According to r²SCAN, Sc2MnFeC2 (P-42m) has a mean atomic volume of 13.8 Å3/atom.
At the LAK level, Na4SrP2 (R-3m) shows a mean atomic volume of 23.5 Å3/atom.
According to r²SCAN, CuAlSi2N4 (Pc) has an enthalpy of formation of -1.07 eV/atom.
According to r²SCAN, MgZrOsSn (F-43m) has a ρ_calc of 9.87 g/cc and a cohesive energy of 5.00 eV/atom.
At the r²SCAN level, Li4Ca3Si2N6 (P-1) shows a r2SCAN-calculated ε_inf of 4.64.
According to the learned potential PET-OMat (on structures that it relaxed and DFT didn't), CaNpF6 (P21/m) (ion: F, by: vacancy) has an activation energy for F vacancy hopping (machine-learned force field) of 0.21 eV and a 3D percolation barrier for fluorine vacancy hopping, computed with a machine-learning force field (MLFF) of 0.42 eV.
According to r²SCAN, GaB2AsO6 (C2) has an enthalpy of formation of -2.07 eV/atom.
According to r²SCAN, TlAgS (Pnma) has an enthalpy of formation of -0.29 eV/atom. In experiments on TlAgS (Pnma), the formation enthalpy is -72.91 kJ/mol, or -0.2519 eV/atom (298 K, EMF).
At the r²SCAN level, CdFeO3 (R3) shows a ρ_calc of 6.33 g/cc, an energy relative to the most stable decomposition products of 5 meV atom⁻¹ and a cohesive energy of 4.20 eV/atom.
According to r²SCAN, CsLa2CuSe6 (C2/c) has a ρ_calc of 5.19 g/cc, an energy relative to the most stable decomposition products of -4 meV atom⁻¹ and a cohesive energy of 4.27 eV/atom.
According to r²SCAN, CuAlGe2N4 (Pc) has an enthalpy of formation of -0.44 eV/atom.
According to r2SCAN+rVV10, Li2Ti2NbF15 (I4/m) has an incompressibility of 31 GPa.
According to r2SCAN+U, CrO (P4_2/mmc) has an energy relative to the most stable decomposition products of 79 meV atom⁻¹.
At the HSE level, RbAuTeO6 (Imma) shows a calculated energy band gap of 2.01 eV.
According to HSE, Ca3SbBO3 (P6_3/mmc) has a calculated energy band gap of 2.89 eV.
At the rev-vdW-DF2 level, orthorhombic CsAgCl2 shows a mean atomic volume of 29.4 Å3/atom. Experimentally, it has a volume of 29.84 Å³/atom (diffraction).